{"compound": "CoCuSi4(11-20) surface", "space_group": "No. 166", "system": "3.9 Å thick", "method": "PBE", "work function [eV]": 4.55}
{"compound": "Na3Sb", "space_group": "No. 63", "system": "at a (11-20) biaxial strain of -1.2%", "method": "PBEsol", "lattice constant a [Å]": 5.333, "lattice constant b [Å]": 9.077, "lattice constant c [Å]": 9.317}
{"compound": "CSi", "space_group": "No. 156", "system": "N_{C} defect (site 4 of 5), on 1 of 20 sublattice sites", "method": "PBEsol", "lattice constant a [Å]": 3.076, "lattice constant c [Å]": 12.57, "mean distance from the doped site to its 4 nearest neighbours [Å]": 1.916, "change in volume per atom [%]": -0.540}
{"compound": "pyrite P2Pt(0 0 1) surface", "system": "5.7 Å thick", "method": "HSE06", "electron affinity [eV]": 4.78}
{"compound": "cubic F2Sr", "space_group": "No. 225", "system": "Ca_{Sr} defect, on 1 of 8 sublattice sites", "method": "PBEsol", "substitution energy [eV]": 0.15}
{"compound": "CoNiPdPt(1 1 0) surface", "space_group": "No. 99", "system": "7.5 Å thick", "method": "PBE", "net moment [μB per atom]": 0.84}
{"compound": "GeHfN2O(0 1 0) surface", "space_group": "No. 9", "system": "12.5 Å thick", "method": "TPSS", "remark": "doubtful: it includes the strain energy of another functional's geometry", "surface energy [J/m²]": 1.38}
{"compound": "GeSe4Sn", "system": "two-dimensional (2D) nanosheet", "method": "SCAN", "electron affinity [eV]": 5.54}
{"compound": "TiNbO4", "space_group": "Cmmm", "system": "(100) surface, 13.2 Å film", "method": "LDA", "computed band gap [eV]": 0.00}
{"compound": "Lu4SSe3", "space_group": "No. 221", "method": "PBE", "density of states within about 0.4 eV of the Fermi level [states/eV per atom]": 0.443, "highest zone-centre vibration of the computed cell [cm⁻¹]": 221.9, "energy of mixing from LuS and LuSe in the Fm-3m structure [meV/atom]": 20.26}
{"compound": "AlGaSb2", "space_group": "No. 115", "method": "PBE0", "remark": "doubtful: it includes the strain energy of another functional's geometry", "energy of mixing from GaSb and AlSb in the F-43m structure [meV/atom]": 2.096}
{"compound": "Al2GaInP4(0 1 0) surface", "space_group": "No. 8", "system": "9.8 Å thick", "method": "HSE06@PBE", "computed smallest direct gap [eV]": 2.023}
{"compound": "Bi2Br5Cl", "system": "two-dimensional (2D) nanosheet", "method": "LAK", "remark": "doubtful", "ionization potential [eV]": 7.75}
{"compound": "Mo4S5Se3", "space_group": "No. 156", "system": "Fe_{Mo} defect (site 3 of 4), 8.33% Fe doping", "method": "vdW-DF-cx", "remark": "doubtful", "net spin moment of the cell [μB]": 2, "largest spin moment on one atom [μB]": 1.347}
{"compound": "hexagonal GeSb2Te4", "space_group": "R-3m", "system": "(10-11) surface, 7.5 Å film", "method": "r²SCAN", "remark": "doubtful: it includes the strain energy of another functional's geometry", "surface energy [J/m²]": 0.21}
{"compound": "Cd2Mn3Te5", "space_group": "No. 8", "system": "Cr_{Mn} defect (site 3 of 3), on 1 of 9 sublattice sites", "method": "PBEsol", "remark": "not the ground state", "lattice constant a [Å]": 7.792, "lattice constant b [Å]": 4.501, "lattice constant c [Å]": 18.28, "mean distance from the doped site to its 4 nearest neighbours [Å]": 2.707, "change in volume per atom [%]": -0.590}
{"compound": "Ge3Si7Sn2", "space_group": "No. 156", "method": "rVV10", "remark": "doubtful: it includes the strain energy of another functional's geometry", "energy of formation [eV per atom]": 0.12}
{"compound": "Mn3Sn", "space_group": "P63/mmc", "method": "r²SCAN", "largest spin moment on one atom [μB]": 2.807, "measured": "ordered moment 3 μB (for Mn, by neutron diffraction)"}
{"compound": "Hf2SSeTe2", "space_group": "No. 8", "system": "two-dimensional (2D) nanosheet, 1L", "method": "rev-vdW-DF2", "remark": "doubtful", "density of states within about 0.2 eV of the Fermi level [states/eV per atom]": 0.143}
{"compound": "BiSb3S2Te4", "space_group": "Cm", "system": "Pb substituting for Sb (site 3 of 3), 1 in 9", "method": "vdW-DF-cx", "computed widest gap near the Fermi level [eV]": 0.369, "computed gap between filled and empty levels [eV]": 0.000}
{"compound": "C3GeSiSn3", "space_group": "No. 156", "method": "rev-vdW-DF2", "energy of formation [eV per atom]": 0.43}
{"compound": "MgO4SnZn", "space_group": "No. 26", "method": "r²SCAN", "hole mass (harmonic mean over directions) [m_e]": 3.944}
{"compound": "hexagonal close-packed Ni(10-10) surface", "system": "4.2 Å thick", "method": "vdW-DF-cx", "density of states within about 0.2 eV of the Fermi level [states/eV per atom]": 2.019, "spin polarisation near the Fermi level [%]": -82.00, "largest spin moment on one atom [μB]": 0.691}
{"compound": "GaInN2", "space_group": "No. 115", "system": "N_{Ga}[0] defect, 32-atom supercell, elemental reference states", "method": "MACE-MPA-0 (machine-learned potential)", "defect formation energy [eV]": 6.27}
{"compound": "As2GaIn2P", "space_group": "No. 156", "method": "HSE06", "computed smallest direct gap [eV]": 0.714}
{"compound": "Si6TaW2", "space_group": "No. 69", "method": "PBE", "density of states within about 0.4 eV of the Fermi level [states/eV per atom]": 0.246}
{"compound": "F5K2Na3", "space_group": "No. 166", "system": "H_{i}[0] defect, 30-atom supercell, elemental reference states", "method": "PBE", "remark": "doubtful: it includes the strain energy of another functional's geometry", "defect formation energy [eV]": 2.99}
{"compound": "wurtzite BeO(11-20) surface", "space_group": "No. 186", "system": "8.1 Å thick", "method": "Tersoff (force field)", "surface energy [J/m²]": 0.87}
{"compound": "CdHgZnTe3", "space_group": "Imm2", "method": "PBE", "hole mass (harmonic mean over directions) [m_e]": 0.079}
{"compound": "GaIn3P4", "space_group": "No. 1", "method": "PET-MAD-S 1.6 (machine-learned potential)", "volume [Å³ per atom]": 24.3}
{"compound": "beta-GaSe", "system": "two-dimensional (2D) nanosheet, 3 ML", "method": "r²SCAN+D3(BJ)", "electron affinity [eV]": 3.86, "measured": "GaSe (phase not stated): electron affinity 3.35 eV"}
{"compound": "Li2Ga", "space_group": "Cmcm", "method": "PBEsol", "volume [Å³ per atom]": 15.0, "measured": "volume 15.83 Å³/atom (diffraction)"}